DFT results

1. orthorhombic ordered Zn<sub>0.5</sub>Cd<sub>0.5</sub>At<sub>2</sub> (space group P222<sub>1</sub>), +3.6% [010]/[001] shear strain: HSEsol calculated bandgap energy 2.56 eV
2. tetragonal La<sub>2</sub>ScInN (space group P4/mmm): optB88-vdW calculated bandgap energy 0.00 eV
3. orthorhombic YSc<sub>2</sub>AlN<sub>4</sub> (space group Cmmm), +3.6% equibiaxial strain in (010), other strain components zero: PBEsol calculated bandgap energy 0.27 eV
4. Cd4HgSeTe4 (space group I-4), +2.4% uniaxial strain along [110], other dimensions held: HSE06 calculated bandgap energy 1.03 eV
5. hexagonal SrHgO<sub>2</sub> (space group P6<sub>3</sub>/mmc): HSE06 calculated bandgap energy 4.02 eV
6. beta1-Cu<sub>3</sub>Al, -1% [001] uniaxial strain: PBEsol calculated bandgap energy 0.00 eV
7. cubic Mg<sub>2</sub>ScPd (space group F-43m): AM05+SOC calculated bandgap energy 0.00 eV
8. tetragonal K<sub>2</sub>PCl<sub>5</sub> (space group I4mm): HSE06 calculated bandgap energy 3.89 eV
9. tetragonal AgCuSc<sub>2</sub>S<sub>4</sub> (space group I-42m): HISS calculated bandgap energy 2.94 eV
10. CaSiN2 (space group I-42d): evGW0@r2SCAN calculated bandgap energy 6.08 eV; vs experiment: CaSiN2 (Pbca): optical gap = 4.5 eV (at an unstated temperature, by diffuse reflectance)
11. BaTiN2 (space group I-42d), at 20 GPa: r2SCAN+SOC calculated bandgap energy 2.12 eV
12. tetragonal MgAu<sub>3</sub> (space group I4/mmm): HSE06 calculated bandgap energy 0.00 eV
13. TiNb2CN2 (space group I4/mmm): HISS calculated bandgap energy 0.00 eV
14. orthorhombic Zn<sub>2</sub>TaN<sub>3</sub> (space group Cmc2<sub>1</sub>): r2SCAN50 calculated bandgap energy 6.59 eV; vs experiment: Zn2TaN3 (alloy, P63mc): band gap = 2.4 eV (film, UV-Vis absorption)
15. GeSiO4 (space group P21/c): HSE06 calculated bandgap energy 5.22 eV
16. RbKBr2F2 (space group Cmcm), -1.5% biaxial strain in the (100) plane: HSE06 calculated bandgap energy 3.44 eV